| compound | space group | theory | remark | volume [Å³/atom] | expt. |
|---|---|---|---|---|---|
| CrF₂ (chromium difluoride) | P2₁/c, #14 | HSE06 hybrid DFT | - | 13.4 | volume 12.96 Å³/atom (diffraction) |
| stibnite antimony sulfide | - | BEEF-vdW | - | 27.4 | volume 24.41 Å³/atom (diffraction) |
| BaMgF₄ (barium magnesium fluoride) | Cmc2₁, #36 | r²SCAN, at 300 K with vibrations | - | 14.8 | volume 14.53 Å³/atom (250 K, diffraction) |
| orthorhombic chromium monoboride | - | DFT (PBEsol) | - | 8.1 | volume 8.50 Å³/atom (diffraction) |
| calcite calcium carbonate | R-3c, #167 | DFT (PBEsol) | - | 12.2 | volume 12.20 Å³/atom (diffraction) |
| rhombohedral perovskite praseodymium aluminate | - | LAK | - | 10.9 | volume 10.78 Å³/atom (diffraction) |
| orthoferrite ytterbium ferrite | - | r²SCAN+rVV10 | - | 10.8 | volume 11.01 Å³/atom (diffraction) |
| half-Heusler yttrium platinum antimonide | - | r²SCAN+D4 | - | 23.6 | volume 23.05 Å³/atom (diffraction) |
| rock-salt RbCl | Fm-3m | r²SCAN+rVV10 | - | 35.1 | volume 35.63 Å³/atom (diffraction) |
| B1 ferrous oxide | - | DFT (PBEsol) | - | 9.3 | volume 10.12 Å³/atom (298 K, diffraction) |
| WOCl₄ (tungsten(VI) oxytetrachloride) | I4, #79 | rev-vdW-DF2 | - | 23.4 | volume 23.94 Å³/atom (diffraction) |
| TbN (terbium mononitride) | Fm-3m, #225 | AM05 | - | 14.6 | volume 15.01 Å³/atom (diffraction) |
| L12 Pd₃Y | Pm-3m, #221 | r2SCAN meta-GGA | - | 17.2 | volume 16.83 Å³/atom (diffraction) |
| Sn₂K₂S₅ | C2/c, #15 | vdW-DF2 | - | 28.9 | - |
| delta-cesium tin triiodide | - | r²SCANh | - | 45.3 | volume 43.59 Å³/atom (300 K, diffraction) |
| brannerite-type magnesium metavanadate | - | DFT (PBE) | it relaxed far from the starting structure | 13.7 | volume 11.28 Å³/atom (diffraction) |